* L12 GaFe$_3$ [#221]: hybrid DFT (HSE06) DOS near E$_F$ (about ±0.2 eV) 0.404 states/eV per atom, spin polarization near the Fermi level -39.29 %, maximum local spin moment 2.865 μB [expt.: GaFe3 (Fm-3m): ordered moment = 1.7 μB (for Fe)]
* Cs2NaInClF5 [I4mm]: PET-OMat-S+D3(BJ) (machine-learned potential) atomic volume 20.3 Å^3/atom
* BiIn$_2$Pd$_4$Zr$_4$Sb [#82]: vdW-DF2 calculated VBM–CBM gap 0.47 eV
* Sc$_3$MgS [#63]: SevenNet-l3i5 (machine-learned potential) atomic volume 21.6 Å^3/atom
* Yb$_4$Sb$_2$O [#139]: TASK (remark: 4f levels left out) calculated min. direct gap 1.782 eV
* rhombohedral nickel carbide: RPA@PBEsol (remark: doubtful: it includes the strain energy of another functional's geometry) ΔH$_f$ 0.12 eV per atom [expt.: Ni3C (hexagonal, R-3c): formation enthalpy = 36 kJ/mol (298 K)]
* TiZrHfTe$_6$ [#8], -1% strain applied along the [010] axis: HSE06+D3(BJ) calculated VBM–CBM gap 0.00 eV
* Al$_2$In$_2$P$_3$Sb [#8]: DFT (r2SCAN) harmonic average of the effective mass of holes over crystal directions 0.238 mₑ, G$_{Hill}$ 37.23 GPa, Hill-averaged Young's modulus 94.72 GPa, VRH Poisson's ratio 0.272, calculated Vickers hardness (empirical relation) 5.622 GPa
* PtFe$_2$Ti$_3$ [#123]: DFT (LDA) ΔH$_f$ -0.64 eV per atom
* C12H12Cl4N2Ni [P-1]: HISS (remark: doubtful) harmonic average of the effective mass of holes over crystal directions 2.188 mₑ
* Co6NiTa2Si2 [P3m1]: DFT-PBEsol ΔH$_f$ -0.29 eV per atom
* Zr5Al4 [P63/mcm]: DFT (r2SCAN) ΔH$_f$ -0.46 eV per atom [expt.: formation enthalpy = -468 kJ/mol (Knudsen effusion)]
* In$_8$IrCu$_3$ [#221]: DFT-PBEsol longitudinal wave speed c$_L$ in a polycrystal 3.810 km s⁻¹, isotropic aggregate V$_S$ 2.003 km s⁻¹, Debye temperature Θ$_D$ from the average sound velocity 243.1 K
* GaK$_2$H$_5$ [#123]: PET-OMat-S (machine-learned potential) atomic volume 15.8 Å^3/atom
* Cd$_3$SbI$_3$ [#6]: hybrid DFT (HSE06) calculated min. direct gap 1.521 eV
* niobium [#229], -1% strain applied along the [001] axis: GFN1-xTB (tight binding) atomic volume 19.1 Å^3/atom [expt.: unstrained Nb (Im-3m): volume = 18.56 Å³/atom (diffraction)]
* CoNb [#51]: MS-PBEl (remark: doubtful: it includes the strain energy of another functional's geometry) ΔH$_f$ -0.06 eV per atom
* C$_6$H$_3$F$_3$ [#15], under an applied pressure of 4.5 GPa: DFT (LDA) effective mass of electrons 3.17 mₑ
* BiNi$_4$Hf$_4$Sb$_3$ [#42]: r²SCAN+D3(BJ) unit-cell edge length a 6.369 Å, b-axis length 8.012 Å, c-axis length 19.55 Å, crystallographic density D$_x$ 10.14 g/cc, average distance from each atom to its closest neighbor 2.566 Å
* W$_3$VZr$_2$ [#123]: MACE-MPA-0 (machine-learned potential) atomic volume 17.6 Å^3/atom
* bilayer strontium ruthenate [#139], (110) in-plane biaxial strain of +2%: DFT-PBEsol DOS near E$_F$ (about ±0.4 eV) 0.573 states/eV per atom, spin polarization near the Fermi level -1.07 %, maximum local spin moment 0.632 μB
* Al$_4$Ni$_3$Ru [#123]: MACE-MPA-0 (machine-learned potential) G$_{Hill}$ 82.27 GPa, Hill-averaged Young's modulus 213.9 GPa, single-crystal elastic constant C11 310.0 GPa, single-crystal elastic constant C12 77.61 GPa, single-crystal elastic constant C13 146.5 GPa, single-crystal elastic constant C33 242.6 GPa
* TlRhFeZr [#216]: hybrid DFT (HSE06) (remark: doubtful: it includes the strain energy of another functional's geometry) ΔH$_f$ -0.09 eV per atom
* Ga2SeSTe [Cc], shear strain of +4.5% between the [010] and [001] directions: PET-MAD-S 1.6 (machine-learned potential) E$_{strain}$ 3.931 meV atom⁻¹, shear stress 1.018 GPa
* InHgBa [#12], cell parameters taken from BaZnIn: WC DOS near E$_F$ (about ±0.2 eV) 0.640 states/eV per atom
* CrScC$_2$ [#129]: PET-OMat-S (machine-learned potential) lowest Γ-point phonon frequency excluding acoustic modes (imaginary reported as negative) 108.4 1/cm
* HfCo$_2$Si$_2$ [#139]: DFT (r2SCAN) atomic volume 13.1 Å^3/atom
* Fe7Pt3PdNi3 [P4mm]: DFT (r2SCAN) lowest Γ-point phonon frequency excluding acoustic modes (imaginary reported as negative) 34.58 1/cm
* FeSc$_2$Mg [#123], (001) in-plane biaxial strain of +2%: AM05 atomic volume 19.2 Å^3/atom
* AcLi$_3$As$_2$ [#164]: N12-SX effective mass of electrons 0.28 mₑ
* Cu$_{12}$Mo [#204]: DFT (r2SCAN) crystallographic density D$_x$ 8.791 g/cc, average distance from each atom to its closest neighbor 2.498 Å, unit-cell edge length a 6.870 Å, avg. NN distance at the Cu site (11 neighbors) 2.573 Å
* AlScLu$_2$O$_6$ [#12]: hybrid DFT (HSE06) calculated VBM–CBM gap 5.56 eV